compound  space group  case  functional  remark  result  expt.
NbAu2  P6/mmm, hexagonal  -  PBEsol  -  resistivity at 300 K 14 μΩ cm  -
Co3RhSi8  Pm-3m, cubic  -  PBEsol  -  density of states within about 0.4 eV of the Fermi level 0.325 states/eV per atom; highest zone-centre vibration of the computed cell 445.6 cm⁻¹; energy of mixing from CoSi2 and RhSi2 in the Fm-3m structure 7.747 meV/atom  -
SrPt2As2  I4/mmm, tetragonal  -  PBEsol  doubtful  Drude plasma energy (along c) 3.606 eV  -
TiRuFeGe  F-43m, cubic  -  PBEsol  -  lowest optical phonon at the zone centre (negative if imaginary) 225.1 cm⁻¹  -
BSe  R3m, rhombohedral  -  rev-vdW-DF2  -  volume 16 Å³/atom  -
VFe3Se4  P-43m, cubic  -  vdW-DF-cx  -  volume 20 Å³/atom  -
Mo2SSeTe2  R3m, rhombohedral  -  LDA  -  computed band gap 0.4 eV  -
Lu2OSeF2  R-3m, rhombohedral  ε_biax = +2% in the (11-20) plane, all other strains zero  r2SCAN  -  mean in-plane stress, positive in tension 4.993 GPa  -
Zn2HfSnO6  P21/c, monoclinic  -  HSE06  doubtful: it includes the strain energy of another functional's geometry  energy of mixing from ZnHfO3 and ZnSnO3 in the Pnma structure -0.631 meV/atom  -
InBiO4  P2/c, monoclinic  -  r2SCAN  -  lattice constant a 4.947 Å; lattice constant b 5.876 Å; lattice constant c 5.394 Å; density 8.217 g/cm³; mean distance to the nearest neighbour 2.092 Å; β of the conventional cell 91.65 °  -
VNIBr3  P-1, triclinic  -  rVV10  -  volume 29 Å³/atom  -
Ta3Ru  Fm-3m, cubic  -  PBEsol  -  volume 16 Å³/atom  -
Ti3HfCN3  P4/mmm  -  PBEsol  -  lowest optical phonon at the zone centre (negative if imaginary) 201.3 cm⁻¹  -
Mg2Pb4TeSSe4  C2/m, monoclinic  -  r2SCAN+rVV10  -  formation energy -0.9 eV/atom  -
CrNb  Pm-3m, cubic  keeping the TiNb lattice  r2SCAN  -  mean distance to the nearest neighbour 2.824 Å; mean distance from the Cr site to its 8 nearest neighbours 2.824 Å  -
TaNb3Se2  P4mm, tetragonal  (001) plane strained biaxially by +1.5%  vdW-DF-cx  -  density of states within about 0.2 eV of the Fermi level 0.561 states/eV per atom; energy relative to the unstrained cell 9.156 meV/atom; mean in-plane stress, positive in tension 5.166 GPa  -
In2Al2PAs3  P3m1, trigonal  -  PBEsol  -  formation energy -0.3 eV/atom  -
CsZn4P2As  P4/mmm, tetragonal  keeping the CsCd4P2As lattice  HSE06  -  computed band gap 0.0 eV  -
In2Ga2Al3N7  R3m, rhombohedral  -  PBEsol  -  lowest optical phonon at the zone centre (negative if imaginary) 53.10 cm⁻¹  -
BeHgCdSe3  Imm2  -  r2SCAN50  -  computed band gap 3.7 eV  -
La2ScZn  P4mm, tetragonal  -  HSE06  doubtful: it relaxed to a cell whose proportions differ from the given one's by over 8%  bulk modulus 37 GPa  -
MgPt2Zn3  P6/mmm, hexagonal  -  HISS  -  lowest optical phonon at the zone centre (negative if imaginary) 48.20 cm⁻¹  -
Ca4PCl5  C2/m, monoclinic  under uniaxial strain of +1% in the [100] direction  DD-PBE0  -  computed smallest direct gap 3.924 eV  -
TiNbZn2  P4/mmm  -  r2SCAN  -  formation energy -0.2 eV/atom  -
MoP  Pnma  -  PET-OMAD-S (machine-learned potential)  -  volume 14 Å³/atom  MoP (P-6m2): volume 14.35 Å³/atom (diffraction)
InGa6P4Sb3  Cm, monoclinic  keeping the InGa6As4Sb3 lattice  MACE-MPA-0 (machine-learned potential)  without LO-TO splitting  highest zone-center phonon 306 cm-1  -
Ca3NSb  P63/mmc  -  WC  doubtful: it includes the strain energy of another functional's geometry  formation energy -1.1 eV/atom  -
HgBiAs  P3m1, trigonal  -  rMS-RPBEl  -  volume 28 Å³/atom  -
Ga3Al2N4P  R3m, rhombohedral  (10-10) plane strained biaxially by -1%  HSE06  -  volume 12 Å³/atom  -
InAs  Cmc21, orthorhombic  -  PET-OMat-S (machine-learned potential)  -  volume 30 Å³/atom  InAs (F-43m): volume 27.79 Å³/atom (diffraction)
YCuAl5  P4/mmm, tetragonal  -  r2SCAN  -  volume 18 Å³/atom  -
Ba2GaNbO6  Fm-3m, cubic  -  PBEsol  -  computed smallest direct gap 3.406 eV  -